Within PBEsol, thortveitite-type magnesium pyrophosphate(110) (5.0 Å film) is found to have a calculated smallest direct gap of 4.644 eV. Within PBEsol, trigonal ordered In0.5Ga0.5P(11-20) in P3m1, trigonal (4.0 Å film) is found to have a calculated smallest direct gap of 1.893 eV. Experimentally, bulk In0.5Ga0.5P (alloy, F-43m) has a band gap of 1.9 eV (295 K). Within LDA, an ultrathin sheet of monoclinic ordered Hf0.5Zr0.5Se2 in P21/m, monoclinic (1 layer) is found to have a calculated smallest direct gap of 0.354 eV. zinc blende Sn0.5Ge0.5(110) (4.4 Å film, hydrogen-capped) was studied in AM05, where its calculated smallest direct gap equals 1.815 eV. A sheet of Ge2NCl in Pmn21 (2 layers) was studied in HSE06@PBE, where its calculated smallest direct gap equals 1.625 eV. The (11-20) surface of Al2CS in R3m (13.8 Å film) was studied in HSE06@PBE, where its calculated smallest direct gap equals 1.708 eV. Within PBE+D3, trigonal In2GaAs3(11-20) in P3m1, trigonal (6.3 Å film) is found to have a calculated smallest direct gap of 0.769 eV. beta-silicon nitride was studied in HSE06, where its calculated smallest direct gap equals 6.004 eV. In experiments on Si3N4 (cubic spinel, Fd-3m), the band gap is 4.8 eV (powder, soft X-ray absorption and emission spectroscopy).